Simulation summary

Formula & Symmetry & System & Functional & Volume [Å³ per atom] & lab value \\
\hline
NiWO4 & P2/c & -3.6% uniaxial strain along [001] & PBEsol & 10 & unstrained NiWO4 (P2/c): volume 10.65 Å³/atom (diffraction) \\
B2 AuCd & Pm-3m & - & PBE & 19 & volume 18.30 Å³/atom (diffraction) \\
InGaPAs & P3m1, no. 156 & +1.2% biaxial strain in the (0001) plane & PET-OMAD-S (machine-learned potential) & 25 & - \\
La2O3 & Pbcn & - & r2SCAN & 17 & La2O3 (Ia-3): volume 18.62 Å³/atom (diffraction) \\
Mg$_{4}$ZrSnO$_{8}$ & P2/m, no. 10 & +4.5% biaxial strain in the (001) plane & r2SCAN & 12 & - \\
In$_{2}$Ga$_{5}$As$_{2}$Sb$_{5}$ & Cm, no. 8 & -0.5% biaxial strain in the (100) plane & PET-OMat-S (machine-learned potential) & 30 & - \\
Pb3ZrTi2O9 & P4mm & - & rev-vdW-DF2 & 13 & - \\
ordered Si$_{0.75}$Ge$_{0.25}$O$_{2}$ & Pmmm, no. 47 & - & PBE & 8 & - \\
Ga$_{4}$TeSe$_{2}$S & P3m1, no. 156 & - & LDA & 24 & - \\
RuCo$_{3}$Si$_{4}$ & R3, no. 146 & - & PBEsol & 11 & - \\
CrCS & Pmn2$_{1}$, no. 31 & - & LDA & 11 & - \\
Pb$_{3}$Hf$_{2}$TiO$_{9}$ & P4/mmm, no. 123 & - & PBE & 14 & - \\